Simulation summary

PET-MAD corrected by r²SCAN, by classical dynamics gives monoclinic Na4BaO3 [C2/m] (element: Na, temperature: 600, vacancies: 2) a log₁₀ D*(Na) (value or upper bound, 600 K, 2% Na vacancies, MD with a DFT-corrected MLIP) of -5.64 cm²/s, a log Na-ion conductivity (or upper bound) at 600 K with 2% Na vacancies of -0.07 log₁₀ of S/cm and an activation energy of sodium self-diffusion with 2% vacancies on the sodium sublattice from molecular dynamics with a DFT-corrected interatomic potential of 0.24 eV.
PBE predicts that CsLuTh3As5 [R3m] has a D_calc of 7.70 g/cm³, a cohesion energy of 5.06 eV atom⁻¹ and a DOS at E_F of 0.23 per eV per atom.
r²SCAN+rVV10 predicts that BaLu2Te4 [Pnma] has a mean atomic volume of 33.9 A^3/atom. Experiment gives BaLu2Te4 (Pnma) a volume of 33.78 Å³/atom (293 K, diffraction).
r2SCAN predicts that orthorhombic RhSn2 [Cmce] has a calculated electronic band gap of 0.00 eV. Experimentally, RhSn2 (C16, I4/mcm) has a band gap of 0 eV (a metal, no gap).
r2SCAN gives orthorhombic ErNiGe3 [Cmmm] a heat of formation of -0.59 eV atom⁻¹.
HSE06+D3 predicts that monoclinic BiBr2Cl [C2/m] has a mean atomic volume of 33.1 A^3/atom.
r2SCAN gives tetragonal sodium orthothiostannate [P-421c] a mean atomic volume of 23.7 A^3/atom.
r2SCAN predicts that the (11-22) surface of hexagonal ThBe2 [P6/mmm] has a work function of 3.46 eV.
RPBE predicts that the (001) surface of tetragonal Nd4Ru3OsSi4 [P-4m2] has a dissociation barrier of adsorbed N2 (RPBE) of 1.15 eV, a RPBE activation energy for N2 dissociation from the gas phase of 0.90 eV, a DFT-RPBE energy of side-by-side N2 dissociation products of 0.14 eV, a N2 dissociation TS energy (RPBE) of 0.90 eV and an adsorption energy of intact N2 (RPBE) of -0.25 eV.
HSE06 gives inverse perovskite lithium strontium hydride a calculated minimum direct band gap of 3.95 eV.
r2SCAN predicts that tetragonal ReRh2Pt [P4mm] has a mean atomic volume of 14.3 A^3/atom.
r²SCAN+rVV10 gives Au2InGa2Sn [Fmm2] a magnetic moment of 0.00 μB/atom.
r2SCAN predicts that cubic calcium scandium oxide [Fd-3m] has a heat of formation of -3.67 eV atom⁻¹.
r2SCAN predicts that monoclinic ThUSi [P21/m] has a mean atomic volume of 24.6 A^3/atom.
r2SCAN gives orthorhombic disodium molybdate [Cmcm] a D_calc of 3.29 g/cm³, a formation energy ΔE_cp relative to the most competing phases of 36 meV atom⁻¹ and a cohesion energy of 4.94 eV atom⁻¹. In experiments on Na2MoO4 (cubic, H1_1 type, Fd-3m), the density is 3.6 g/cm³.
PBE predicts that tetragonal Lu4YON4 [I4/m] has a magnetic moment of 0.00 μB/atom.
r²SCAN+rVV10 gives YAlO3 [Imma] a calculated minimum direct band gap of 4.92 eV.
r2SCAN gives cubic ScPt2Sn [Fm-3m] a D_calc of 12.97 g/cm³, a formation energy ΔE_cp relative to the most competing phases of 97 meV atom⁻¹, a cohesion energy of 5.57 eV atom⁻¹ and a DOS at E_F of 0.47 per eV per atom.
r²SCAN+rVV10 predicts that monoclinic lead(II) metavanadate [C2/m] has a magnetic moment of 0.00 μB/atom.
r2SCAN gives monoclinic Y2Ta2O7Cl2 [C2/m] a D_calc of 6.55 g/cm³, a formation energy ΔE_cp relative to the most competing phases of 2 meV atom⁻¹ and a cohesion energy of 6.87 eV atom⁻¹.
Our DFT code (PBEsol) predicts that MgO: MgO with 1 B and 1 N added, and 2 Mg and 1 O removed, in charge state −2, structure 8a11b3 has an E − E_initial of -0.84 eV.
r²SCAN+rVV10 gives tetragonal bismuth zinc titanate [I4mm] a mean atomic volume of 13.1 A^3/atom.
r²SCAN+rVV10 gives BaAuBi [P-6m2] a mean atomic volume of 32.6 A^3/atom. Experiment gives BaAuBi (P63/mmc) a volume of 31.84 Å³/atom (diffraction).
LDA against the same structure gives tetragonal ditellurium iodide [P4/nmm] (compare: structure) a ΔE (LDA) relative to the lower-lying structure reported for this attempt of 50 meV atom⁻¹.
r2SCAN gives the (100) surface of orthorhombic Pd8P [Cmmm] a surface energy per unit area of 1.59 J/m2.
r2SCAN gives interstitial H in YCu4Al8 [I4/mmm] a binding energy of an extra hydrogen atom to the host lattice of -0.72 eV, a relaxation volume of one H interstitial of 2.5 Å^3 and a ΔM_tot of the cell on adding one H atom of 0.00 μB.
r²SCAN+rVV10 gives tetragonal ThZrSb [I4/mmm] a magnetic moment of 0.00 μB/atom.
VASP (PBEsol with hybrid band edges) gives WSe2 with 10^18 tantalum dopant atoms per cubic centimetre, synthesized at 600 °C with the anion share set to 0.1 (remark: an upper limit) a common logarithm of the compensating charge per cubic centimetre of 12.
PET-MAD corrected by r²SCAN, by classical dynamics predicts that orthorhombic Pb2ZnF6 [Cmce] (element: F, temperature: 800, vacancies: 2) has a log₁₀ D*(F) (value or upper bound, 800 K, 2% F vacancies, MD with a DFT-corrected MLIP) of -5.84 cm²/s and a log₁₀ F-ion conductivity (or upper bound) at 800 K with 2% F vacancies from MD with a DFT-corrected potential of -0.70 S/cm.
optB88-vdW gives SiTe [R3m] a magnetic moment of 0.00 μB/atom.
r2SCAN gives In2Ti2O7 [Fd-3m] a magnetic moment of 0.00 μB/atom.
PET-MAD gives the (100) surface of tetragonal La2MgGe2 [P4/mbm] a transition-state energy E_TS for dissociative adsorption of NH3 (ML force field for both relaxation and energies) of -0.58 eV, a machine learning force field (MLFF) energy of nondissociative NH3 adsorption at MLFF-relaxed geometries of -1.16 eV and a co-adsorption energy of neighbouring NH3 fragments from a machine-learning interatomic potential at its own optimised geometries of -2.01 eV.